r2SCAN+D3(BJ) gives a freestanding sheet of ZrPtSSe3 in #6 (3 monolayers) (remark: doubtful) an IP of 5.35 eV.

DFT-HSE06 predicts that B_Ga (site 2 of 2) in indium gallium phosphide (InGa2P3) in #115 (sublattice concentration 1/16) has a computed max. energy gap near EF of 1.737 eV and a computed E_LUMO − E_HOMO of 1.737 eV.

AM05 gives intermetallic SrPd2Au4 in #139 a density of states N(E) averaged over approximately EF ± 0.4 eV of 0.387 states/eV per atom.

DFT-PBEsol gives half-Heusler HfRhAs in #216 a lowest Γ-point phonon frequency excluding acoustic modes (imaginary reported as negative) of 178.2 1/cm.

MS-B86bl predicts that a (10-11)-oriented surface of intermetallic Ir4Ni in #166 (9.3 Å thick) has an E_vac − EF of 5.14 eV.

DFT-HSE06 gives a (001)-oriented surface of lithium iridium oxide (Li4IrO5) in #87 (7.8 Å thick) an E_vac − EF of 5.09 eV.

vdW-DF2 gives H8N2IBr in #99 a mean atomic volume of 13.5 Å^3/atom.

DFT-PBEsol gives In_Au in intermetallic Pd2Au2Bi in #127 (sublattice concentration 1/12) a density of states N(E) averaged over approximately EF ± 0.4 eV of 0.428 states/eV per atom.

DFT-r2SCAN gives Al substituting for Fe in MgFeC2O6 in R-3 (1 in 4) a density of states N(E) averaged over approximately EF ± 0.4 eV of 0.110 states/eV per atom, a degree of spin polarisation around EF of -99.98 %, a total spin magnetic moment of the cell of 11 Bohr magnetons and a max. atomic spin moment ms of 3.351 Bohr magnetons.

DFT-HSE06 predicts that ordered Cd0.5Zn0.5S in #115 has a mean atomic volume of 22.6 Å^3/atom.

DFT-PBEsol predicts that iron nickel phosphide (FeNi5P) in #123 has a net spin moment of 0.67 μ_B/atom.

DFT-HSE06 gives alpha-PbO2-type SnO2 in Pbcn a computed VBM–CBM gap of 3.20 eV. As measured, SnO2 (Pbcn) has a band gap of 3.74 eV (film, optical transmission).